With DFT-r2SCAN, we obtain for the (001) surface of Mg5YAg6 in P2/m (7.1 Å film) a workfunction of 3.92 eV. With BLYP, we obtain for YNiIn2 in Cmcm a volume of 22.1 Å3/atom. As measured, YNiIn2 (Cmcm) has a volume of 20.52 Å³/atom (diffraction). With r2SCAN+D3(BJ), we obtain for a platinum dopant on a bismuth site in tetradymite-type Bi2Se2Te (site fraction 1/14) a cell length a of 4.208 Å, a unit-cell edge length c of 29.55 Å, a mean dopant-site bond length (CN = 6) of 2.674 Å and a change in average atomic volume of -2.553 %. Calculations on LuScMn2Ru2Si4 in C222 with DFT-PBEsol yield a net spin moment of 0.53 μB/atom. With optPBE-vdW, we obtain for a zirconium dopant on an yttrium site (14-fold site) in Y5Zn2Bi in I4/mcm (site fraction 1/20) an average DOS within approximately ±0.4 eV of the Fermi level of 1.023 states/eV per atom. Calculations on a neutral vacancy on the aluminum sublattice in Cu2InAlO4 in Pmma (32-atom supercell) with DFT-r2SCAN yield an average outward relaxation of the first-neighbor shell around the defect of 0.257 Å and a maximum host-atom displacement Δr_max of 0.279 Å. Calculations on a vanadium dopant on a titanium site in ScHf2Zr4Ti in P4/mmm (site fraction 1/4) with DFT-PBEsol yield a cell length a of 4.403 Å, a unit-cell edge length c of 8.782 Å, a mean dopant-site bond length (CN = 12) of 3.064 Å and a change in average atomic volume of -0.474 %. With r2SCAN+SOC, we obtain for a platinum dopant on a gallium site in rock salt GaTe (site fraction 1/27) (remark: doubtful) an average DOS within approximately ±0.4 eV of the Fermi level of 0.407 states/eV per atom. With TASK, we obtain for wolframite-type ScTaO4 an onset of the high-absorption region (α ≥ 10/μm) of 5.534 eV, a R(589 nm) of 12.50 %, a refractive index at a wavelength of 589 nm of 2.094, an extinction coefficient κ (λ = 589 nm) of 0.000, a refractive index at a wavelength of 193 nm of 2.867 and an extinction coefficient κ (λ = 193 nm) of 1.105. With HISS, we obtain for a vanadium dopant on a titanium site in TiTaAlC in P-6m2 (site fraction 1/8) an average DOS within approximately ±0.4 eV of the Fermi level of 0.252 states/eV per atom. With PET-OMAD-S (machine-learned potential), we obtain for AgCu3Al2 in P3m1 (remark: without LO-TO splitting) a highest Γ-point phonon frequency of 305 cm-1. Calculations on Pb4TeSO10 in Cm with r2SCAN+rVV10 yield an electron effective mass m* of 0.55 m0.